Compound; Space group; System; Method; Remark; Result; expt.
delta′-dititanium nitride; I4₁/amd; -1.5% (100) biaxial strain; GFN1-xTB (tight binding); -; "strain energy Es 2.375 meV atom⁻¹; mean in-plane stress σ∥ (positive = tensile) -2.722 GPa"; -
Y2AlN3; P-3m1; at 8 GPa; r2SCAN meta-GGA; -; me* 0.28 m0; -
monoclinic ordered GeSe₀.₅Te₀.₅; Cm; -2% (010) biaxial strain; GGA-PBEsol; -; "strain energy Es 6.673 meV atom⁻¹; mean in-plane stress σ∥ (positive = tensile) -2.271 GPa"; -
orthorhombic ordered W₀.₅Mo₀.₅Se₃; Pmma; 0.5 GPa; optB88-vdW; -; calculated band-gap energy 0.00 eV; -
trigonal ordered Ga₀.₅Al₀.₅N; P3m1; -; GGA-PBEsol; -; ε(0) 9.5; -
cubic antiperovskite ZnFe₃C; -; +0.8% (001) biaxial strain; CHGNet 0.3.0 (machine-learned potential); -; "strain energy Es 1.296 meV atom⁻¹; mean in-plane stress σ∥ (positive = tensile) 2.876 GPa"; -
orthorhombic ordered Hf₀.₂₅Zr₀.₂₅Ti₀.₅Si₂; C222; +3.6% shear, axes [100] and [001]; GGA-PBEsol; -; "electronic density of states near the Fermi level (within about 0.4 eV) 0.344 states/eV per atom; strain energy Es 6.521 meV atom⁻¹; τ_shear 3.870 GPa"; -
tetragonal NiCoFe₂; I4̄m2; [110] axis strained uniaxially by +2.4%; GGA-PBEsol; -; "electronic density of states near the Fermi level (within about 0.2 eV) 0.903 states/eV per atom; mean magnitude of the group velocity on the Fermi surface 2.793 10⁵ m/s; spin polarisation in the vicinity of the Fermi level -49.01 %; maximum site-projected spin moment 2.548 Bohr magnetons; strain energy Es 4.478 meV atom⁻¹; tension-positive uniaxial stress 5.514 GPa"; -
trigonal Be₂AsI; P3m1; -; LDA (VWN); -; me* 0.40 m0; -
LiBeP; P4/nmm; +1% biaxial strain in the (001) plane; GGA-PBE; -; ε(0) 15.9; -
monoclinic Al₂B₃N₃P₂; Cm; 15 GPa; HSE03; -; calculated band-gap energy 1.16 eV; -
Cs2SnGeBr3Cl3; Pmmm; -; MACE-MPA-0 (machine-learned potential); -; E_f -1.42 eV atom⁻¹; -
alpha-quartz silica; P3₂21; -; DFT-LDA; -; calculated Eg (direct) 6.101 eV; SiO2 (P42/mnm): optical gap 8.75 eV (single crystal, 290 K, optical absorption threshold)
trigonal selenium; P3₁21; -0.8% (0001) biaxial strain; SevenNet-l3i5+D3(BJ) (machine-learned potential); -; "strain energy Es 0.380 meV atom⁻¹; mean in-plane stress σ∥ (positive = tensile) -0.307 GPa"; -
NbNiAl2; I-4m2; -1.5% biaxial strain in the (001) plane; GGA-PBEsol; -; min. optical phonon freq. at Γ (imag. as negative) 132.7 cm⁻¹; -
β-cobalt; -; -; GGA-PBEsol; -; maximum site-projected spin moment 1.669 Bohr magnetons; Co (cubic close-packed (fcc), nanocrystalline, Fm-3m): ordered moment 1.8 μB (film, 21.6 nm, for Co, 300 K, SQUID magnetometry)
rhombohedral Cu₆Nb₇; R3̄m; -; SevenNet-0 (machine-learned potential); -; bulk modulus K 169 GPa; -
trigonal VNb₄HfN₆; P3m1; -; GGA-PBEsol; -; electronic density of states near the Fermi level (within about 0.4 eV) 0.525 states/eV per atom; -
CoHfF6; Fm-3m; -; r2SCAN+rVV10; -; E_f -3.30 eV atom⁻¹; -
cobalt(II) bromide; -; nanosheet; DFT-LDA; -; magnetic moment per atom 0.97 μB/atom; -
tetragonal Pd₂BaCS; P4mm; -; GGA-PBEsol; -; "crystal density 7.341 g/cm³; average nearest-neighbor distance 2.423 Å; lattice constant a 3.821 Å; lattice parameter c 6.106 Å; S-site bond length averaged over the 5 nearest neighbours 2.653 Å"; -
hexagonal bismuth tellurochloride; P6₃mc; -; PBE+D3; -; calculated band-gap energy 1.21 eV; band gap 0.7 eV (polar hexagonal layered, optical spectroscopy)
trigonal indium antimonate; P3₁21; -; MS2; doubtful; hole effective mass mh* harmonically averaged over directions 7.426 m0; -
InAl2PAs2; I-4m2; at 1 GPa; r2SCAN meta-GGA; -; "lattice constant a 4.044 Å; lattice parameter c 17.18 Å; crystal density 4.131 g/cm³; average nearest-neighbor distance 2.449 Å; shortest center-to-vertex distance in the As coordination polyhedron 2.443 Å; longest As bond length in the first coordination shell 2.594 Å"; -